Calculated properties

Task: estimate the r2SCAN result for ZrPtS4 (Imma).
Answer: formation energy -1.04 eV/atom

Task: estimate the HSE06 result for anduoite (RuAs2).
Answer: calculated band gap 1.04 eV
When it is measured, the optical gap is 0.8 eV (powder, 295 K, approximate, diffuse reflectance).

Q: What does PBE give for the neutral Si vacancy (VSi) (next to 3 Mo, 5 Si and 2 W) in W2MoSi6 (Fmmm) (27-atom cell, from the pure elements)?
A: The formation energy is 2.65 eV.

Q: What does PBEsol give for Hg2In (I4/mmm)?
A: The lowest optical phonon at the zone centre (negative if imaginary) is 55.76 cm⁻¹.

Q: What does PBE give for InGa2Al3P6 (Cm)?
A: The Vickers hardness (empirical estimate) is 6.819 GPa, the longitudinal speed of sound in a polycrystal is 6.410 km/s, the transverse speed of sound in a polycrystal is 3.685 km/s and the elastic Debye temperature is 437.0 K.

Q: What does PBE give for neutral O at an interstitial site (O_i) in Na6HgSb (P-6m2) (24-atom cell)?
A: The density of states within about 0.4 eV of the Fermi level is 0.328 states/eV per atom.

Q: What does MACE-MPA-0+D3(BJ) (machine-learned potential) give for the (111) surface of C (Fd-3m) (4.1 Å film, hydrogen-capped)?
A: The surface energy relative to the bulk and H2 molecules is -1.373 J/m².

Q: What does LDA give for Bi at the Te position (BiTe) in Hg2STe (R3m) (1 in 7) (remark: doubtful: it includes the strain energy of another functional's geometry)?
A: The substitution energy is 1.07 eV.

Task: estimate the r2SCAN result for a neutral Al-on-Mo antisite (site 1 of 2) in Mo3Fe3Al2C2 (P-4m2) (30-atom cell).
Answer: density of states within about 0.4 eV of the Fermi level 0.653 states/eV per atom, spin polarisation near the Fermi level -30.64 %, net spin moment of the cell 19.56 μB and largest spin moment on one atom 2.299 μB

Task: estimate the r2SCAN result for lautite (CuAsS) (Pnma).
Answer: lattice constant a 11.34 Å, lattice constant b 3.768 Å, lattice constant c 5.410 Å, density 4.900 g/cm³, mean distance to the nearest neighbour 2.269 Å and shortest distance between two atoms 2.267 Å
In the lab, it shows a = 11.356, b = 3.754, c = 5.453 Å (diffraction, on the paper's own axes). In the lab, CuAsS (lautite, Pna21) shows a density of 4.9 g/cm³.

Task: estimate the PBEsol result for Zn at the Ga position (ZnGa) in GaP (I-4m2) (under +1.5% of biaxial strain in the (001) plane, 12.5% Zn).
Answer: calculated widest gap near the Fermi level 1.100 eV and calculated gap between filled and empty levels 0.000 eV
As measured, undoped GaP (F-43m) has a band gap of 2.24 eV (300 K).

Q: What does vdW-DF-cx give for neutral Pb on the S site (PbS) (next to 3 Pb) in Pb6Zn2S3Se5 (Pm) (32-atom cell) (remark: doubtful: the moment doesn't fit the electron count, so bands are partly filled on this k-mesh)?
A: The net spin moment of the cell is 1.682 μB and the largest spin moment on one atom is 0.554 μB.

Q: What does r2SCAN give for a neutral O self-interstitial (O_i) in Ba2CuO2Cl (R-3m) (24-atom cell)?
A: The calculated widest gap near the Fermi level is 1.865 eV and the calculated gap between filled and empty levels is 0.578 eV.

Task: estimate the r2SCAN result for the (10-10) face of NiAs-type IrSn (10.4 Å film).
Answer: density of states within about 0.2 eV of the Fermi level 0.420 states/eV per atom

Task: estimate the PBE result for NbSiC2 (P63mc).
Answer: density of states within about 0.2 eV of the Fermi level 0.423 states/eV per atom

Q: What does PBEsol give for the (110) face of ZrSnS4 (Imma) (10.3 Å film)?
A: The electron affinity is 5.10 eV.

Q: What does PBE give for SnSi3 (P3m1)?
A: The volume is 24.0 Å³/atom.

Task: estimate the GFN1-xTB (tight binding) result for the neutral W vacancy (VW) (next to 3 S and 3 Se) in W2Mo2S7Se (P3m1) (36-atom cell) (remark: doubtful: it relaxed to a cell whose proportions differ from the given one's by over 8%).
Answer: calculated gap between filled and empty levels 0.000 eV

Task: estimate the PBE result for neutral Li at an interstitial site (Li_i) in BiScAl2O6 (R3) (40-atom cell) (remark: doubtful: the moment doesn't fit the electron count, so bands are partly filled on this k-mesh).
Answer: net spin moment of the cell 0.596 μB and largest spin moment on one atom 0.079 μB

Q: What does HSE06 give for a free-standing 2D crystal of 3R-MoSSe (1 layer)?
A: The calculated smallest direct gap is 2.055 eV.

Task: estimate the PBE+D3(BJ) result for the neutral S vacancy (VS) (site 2 of 8) in HfSn3S8 (P1) (24-atom cell).
Answer: calculated widest gap near the Fermi level 0.763 eV and calculated gap between filled and empty levels 0.763 eV

Q: What does PBEsol give for the (010) face of GaAl2AsSb2 (Imm2) (19.1 Å film)?
A: The ionization energy is 4.79 eV.

Task: estimate the HSE06@PBE result for the (100) face of InGaAl2N4 (I-4) (11.5 Å film).
Answer: ionization energy 5.47 eV

Q: What does LDA give for the (100) surface of C54 TiGe2 (Fddd) (7.6 Å film)?
A: The work function is 4.43 eV.

Task: estimate the PBE result for 3C-SiC (F-43m).
Answer: highest zone-centre vibration of the computed cell 804.8 cm⁻¹

Task: estimate the PBEsol result for the (11-20) surface of Al2PSb (P3m1) (8.2 Å film).
Answer: electron affinity 3.92 eV

Task: estimate the PBEsol result for the (010) face of InGa2P3 (Imm2) (11.8 Å film).
Answer: surface energy 0.83 J/m2

Task: estimate the PET-OMat-S (machine-learned potential) result for Si2GeC (I212121).
Answer: bulk modulus 122 GPa

Task: estimate the WC result for the (001) face of rocksalt ScN (Fm-3m) (6.8 Å film).
Answer: ionization energy 3.50 eV

Q: What does PBEsol give for LaY3Sc4O12 (Pm)?
A: The energy of mixing from LaScO3 and YScO3 in the Pnma structure is 7.602 meV/atom.

Q: What does HSE06@PBE give for the (0001) face of Ag3AuS2 (R32) (8.2 Å film)?
A: The calculated band gap is 1.96 eV.

Q: What does PBE give for GaVC2 (R3m)?
A: The calculated widest gap near the Fermi level is 0.600 eV and the calculated gap between filled and empty levels is 0.600 eV.